| formula | space group | system | method | remark | result | observed |
|---|---|---|---|---|---|---|
| tetragonal LaCrAsS | P4/nmm, No. 129 | neutral As_Cr defect, cell size N_atoms = 32 | DFT (PBEsol) | - | average outward movement of the atoms coordinating the defect site 0.281 angstrom; maximum atomic displacement in the host lattice 0.697 angstrom | - |
| MgPbS2 | Pmmn | (010) surface, 14.2 Å film | DFT (PBEsol) | - | ionisation energy 4.59 eV | - |
| WMoSi4 | - | thin (010)-oriented layer, ~8 Å thick ({001} of the parent tetragonal lattice) | DFT (PBE) | - | unit-cell edge length a 4.562 angstrom; b 4.562 angstrom; average nearest-neighbor distance 2.540 angstrom; thickness between the outermost atoms 6.345 angstrom | - |
| cubic MnTe2 | Fd-3m, No. 227 | - | PET-OMat-S (machine-learned potential) | - | formation enthalpy -0.24 eV/atom | MnTe2 (cubic, Pa-3): formation enthalpy -123.4 kJ/mol (298 K) |
| trigonal TiMoSe2Te2 | P3m1, No. 156 | As_Te defect (next to 3 Ti), 1 in every 8 substituted | rev-vdW-DF2 | - | unit-cell edge length a 3.466 angstrom; c 13.33 angstrom; doped-site bond distance d_avg, averaged over the 3 nearest neighbours 2.641 angstrom; relative change in mean atomic volume -1.960 % | - |
| orthorhombic WMo | Cmmm, No. 65 | - | DFT-LDA | - | density of electronic states g(E) within roughly 0.2 eV on either side of the Fermi level 0.548 states/eV per atom; mean Fermi velocity ⟨v_F⟩ 7.727 10⁵ m/s | - |
| galena (PbS) | - | (001) surface, film thickness 12.0 Å | DFT (PBEsol) | - | calculated bandgap 1.16 eV | bulk PbS (cubic, Fm-3m): band gap 0.41 eV (298 K) |
| rhombohedral RuPdSi4 | R-3m, No. 166 | neutral V_Ru defect, 24-site supercell, all Δμ = 0 relative to the elemental phases | WC | doubtful: it includes the strain energy of another functional's geometry | formation energy E_f 1.62 eV | - |
| γ-MoC | P-6m2 | (11-20) surface, 10.2 Å film | rSCAN | - | density of electronic states g(E) within roughly 0.2 eV on either side of the Fermi level 0.413 states/eV per atom | - |
| cotunnite-type PbF2 | - | (010) surface, film thickness 7.7 Å | PBE0@PBE | - | calculated bandgap 6.44 eV | bulk PbF2 (cubic, Fm-3m): band gap 5.0 eV |
| orthorhombic SnGe7 | Amm2, No. 38 | neutral V_Ge defect (site 2 of 5), cell size N_atoms = 32 | DFT (PBEsol) | - | average outward movement of the atoms coordinating the defect site -0.456 angstrom; maximum atomic displacement in the host lattice 1.440 angstrom | - |
| orthorhombic PtSn4 | Ccce, No. 68 | (001) surface, film thickness 6.4 Å | r²SCAN+SOC | - | density of electronic states g(E) within roughly 0.2 eV on either side of the Fermi level 0.451 states/eV per atom | - |
| monoclinic VMoGe4 | P2_1/m, No. 11 | - | r2SCAN meta-GGA | - | density of electronic states g(E) within roughly 0.4 eV on either side of the Fermi level 0.429 states/eV per atom | - |
| MgSn5O6 | Pmm2 | sheet, 1 layer | r²SCAN+D3(BJ) | - | average nearest-neighbor distance 2.122 angstrom; thickness between the outermost atoms 2.437 angstrom; unit-cell edge length a 3.857 angstrom; b 11.17 angstrom | - |
| CdPtF6 | R-3 | Sn substituting for Pt, 1 in 4 | r2SCAN meta-GGA | doubtful: it includes the strain energy of another functional's geometry | substitutional energy -6.02 eV | - |
| TiO2 | P3221 | (10-11) surface, 3.9 Å film | HSE06 hybrid DFT | - | electron affinity 4.25 eV | TiO2 (phase not stated): electron affinity 4.1 eV (from conduction band minimum versus vacuum) |
| tetragonal GeO2 | - | (100) surface, film thickness 4.4 Å | DFT (PBE) | doubtful: it includes the strain energy of another functional's geometry | surface formation energy 0.71 J m-2 | - |
| orthorhombic ZrTiSi4 | F222, No. 22 | - | DFT (PBEsol) | - | density of electronic states g(E) within roughly 0.4 eV on either side of the Fermi level 0.363 states/eV per atom | - |
| rhombohedral Li2AuAlAs2 | R3m, No. 160 | (11-20) surface, film thickness 8.5 Å | revPBE+D3(BJ) | doubtful: it includes the strain energy of another functional's geometry | surface formation energy 0.80 J m-2 | - |
| tetragonal HfZrO4 | P-4m2, No. 115 | N_O defect (next to 2 Hf), 6.25% N doping, -1% biaxial strain in the (001) plane | HSE06@PBE | - | calculated maximum gap around the Fermi energy 3.720 eV; calculated energy gap between occupied and unoccupied states 1.444 eV; M_tot per cell 1 μ_B; highest spin magnetic moment among all atomic sites 0.217 μ_B | - |
| γ-GaSe | - | - | r²SCAN+D3(BJ) | - | unit-cell edge length a 3.754 angstrom; c 24.09 angstrom; ρ_calc 5.038 g/cm^3; average nearest-neighbor distance 2.443 angstrom; mean interlayer distance 8.030 angstrom | a = 3.755, c = 23.92 Å (3-layer polytype); GaSe (hexagonal (lamellar)): density 5.01 g/cm³ |
| cubic GaP | - | (110) surface, film thickness 7.7 Å | DFT (PBEsol) | - | ionisation energy 5.35 eV | ionisation energy 5.95 eV ((110) face) |
| monoclinic BiSbSeTe2 | P2/m, No. 10 | 2D sheet, N = 3 layers | PBE+D3(BJ) | - | energy of cleavage 0.43 J m-2 | - |
| cubic Rb2KScH6 | Fm-3m, No. 225 | (110) surface, film thickness 13.0 Å | HSE03 | - | electron affinity 1.51 eV | - |
| triclinic In2Al5GaO12 | P1, No. 1 | - | MACE-MPA-0+D3(BJ) (machine-learned potential) | - | shear sound speed (polycrystalline) 3.940 km s⁻¹; Θ_D (elastic) 591.9 K | - |
| monoclinic Ni2GeSi | P2_1, No. 4 | - | DFT (PBE) | - | formation enthalpy -0.27 eV/atom | - |
| NiCo2S4 | Fd-3m | P substituting for S, 12.5% P | r2SCAN meta-GGA | - | unit-cell edge length a 9.286 angstrom; doped-site bond distance d_avg, averaged over the 4 nearest neighbours 2.234 angstrom; relative change in mean atomic volume -0.201 % | - |
| rhombohedral InGa4As5 | R3m, No. 160 | - | DFT (PBE) | - | cell volume per atom 24.9 Å³ per atom | - |
| rhombohedral Ga4Al4N4As3P | R3m, No. 160 | - | DFT (PBE) | - | formation enthalpy -0.26 eV/atom | - |
| Ge3C | P-4m2 | neutral Ge vacancy (next to 2 C and 2 Ge), 32-atom cell | DFT (PBE) | - | average outward movement of the atoms coordinating the defect site -0.104 angstrom; maximum atomic displacement in the host lattice 0.546 angstrom | - |
| monoclinic Mg3CdF8 | P2/m, No. 10 | neutral V_Mg defect (site 2 of 2), cell size N_atoms = 24 | DFT-LDA | - | M_tot per cell 2 μ_B; highest spin magnetic moment among all atomic sites 0.356 μ_B | - |
| tetragonal Cd2ZnSSe2 | I-4m2, No. 119 | (100) surface, film thickness 4.2 Å | DFT (PBE) | - | calculated bandgap 1.97 eV | - |